Computed values

r2SCAN run on AlSbNP (P3m1, #156) finished: density of states within about 0.2 eV of the Fermi energy = 0.144 states/eV per atom
LDA run on Ta3AlC2 (P63/mmc, #194) finished: density of states within about 0.4 eV of the Fermi energy = 0.201 states/eV per atom
PBE0 run on TlScF4 (P4/mmm, #123), uniaxially strained by +3% along [001] finished: calculated minimum direct band gap = 6.665 eV
PET-OMat-S (machine-learned potential) run on V6CoNi (Pm-3), +3% uniaxial strain along [001], other dimensions held finished: strain energy per atom = 12.16 meV atom⁻¹, uniaxial tensile stress (negative in compression) = 10.05 GPa
PBEsol run on Zn2STe (P3m1) finished: C33 = 122.5 GPa, C44 = 21.65 GPa, Poisson's ratio (Hill) = 0.305, isotropic aggregate VP = 4.321 km/s, polycrystalline shear wave velocity = 2.287 km/s, Debye temperature from elastic constants = 265.9 K
WC run on HfZrCSe (R3m), -1.2% biaxial strain in the (0001) plane (remark: doubtful) finished: mean Fermi speed = 5.429 10⁵ m/s
LDA run on WSnS3Te (P3m1) (remark: doubtful: it includes the strain energy of another functional's geometry) finished: ΔEf = -0.33 eV per atom
r2SCAN run on Mg3Zn3SSe5 (Cm, #8), (001)-plane biaxial strain: +2.25% finished: d_max from Zn to its first coordination shell = 2.545 Å, strain component in the direction normal to (001) = -1.530 %
r2SCAN+SOC run on In4GaBi5 (R3m), +2.25% biaxial strain in the (0001) plane, other dimensions held finished: calculated band gap = 0.00 eV
PBE run on cubic BaZrO3 (Pm-3m), -0.75% biaxial strain in the (001) plane finished: atomic volume = 15.0 A^3/atom [experiment: unstrained BaZrO3 (Pm-3m): volume 14.73 Å³/atom (diffraction)]
PET-OMat-S (machine-learned potential) run on VTaTiC3 (P3m1) (remark: without LO-TO splitting) finished: highest Γ-point phonon frequency = 641 cm-1
r2SCAN run on Cu2SeTe (P-6m2), +0.8% uniaxial strain along [0001] finished: atomic volume = 18.8 A^3/atom
PET-OMat-S (machine-learned potential) run on AuCu3-type ScIn3 (remark: without LO-TO splitting) finished: highest Γ-point phonon frequency = 175 cm-1
PBEsol+D3(BJ) run on tetragonal SiS2 (I-42d) finished: atomic volume = 20.1 A^3/atom [experiment: volume 21.34 Å³/atom (diffraction)]
r2SCAN run on CoPt2Cu (P-6m2) finished: density of states within about 0.2 eV of the Fermi energy = 0.854 states/eV per atom, mean Fermi speed = 4.437 10⁵ m/s, spin polarization near the Fermi level = -56.68 %, maximum spin magnetic moment on a single atom = 2.180 μB
PBEsol run on InAl2Sb3 (P3m1, #156) finished: Hill-averaged shear modulus GH = 25.93 GPa, Hill-averaged Young's modulus = 66.34 GPa, C11 = 89.33 GPa, C12 = 32.98 GPa, C13 = 27.67 GPa
WC run on Mg6SnO7 (R-3m, #166) finished: harmonic mean of the directional hole effective masses = 1.448 m_0
PBE run on CoPtSi2 (P21, #4), (001)-plane biaxial strain: -3%, cell clamped out of plane finished: ⟨dNN⟩ = 2.337 Å, smallest first-neighbour distance of platinum = 2.403 Å, d_max from Pt to its first coordination shell = 2.956 Å
PBE run on HfSSe, sheet finished: VBM depth below vacuum = 5.85 eV
PBEsol run on YGaAlN3 (P3m1, #156), lattice fixed to that of InGaAlN3 finished: calculated minimum direct band gap = 2.084 eV
PBEsol run on InGaPSb (Pmm2, #25), (001)-plane biaxial strain: +2% finished: cell length a = 4.270 Å, b-axis length = 4.338 Å, lattice parameter c = 5.909 Å, density = 5.117 g/cc, ⟨dNN⟩ = 2.539 Å, smallest first-neighbour distance of phosphorus = 2.467 Å
r2SCAN+D3(BJ) run on 2H-SnS2 (P-3m1) finished: atomic volume = 23.0 A^3/atom
PBEsol run on body-centered cubic W finished: density of states within about 0.2 eV of the Fermi energy = 0.454 states/eV per atom, mean Fermi speed = 8.297 10⁵ m/s, Hill-averaged shear modulus GH = 156.2 GPa, Hill-averaged Young's modulus = 404.1 GPa, C11 = 546.8 GPa, C12 = 215.4 GPa [experiment: shear modulus 160 GPa (298 K, annealed), Young's modulus 407 GPa (bcc, 298 K), C11 501 GPa (bcc, single crystal, 298 K), C12 204.5 GPa (single crystal, 298 K)]
LDA run on TaVCrC (P-3m1, #164) finished: atomic volume = 11.7 A^3/atom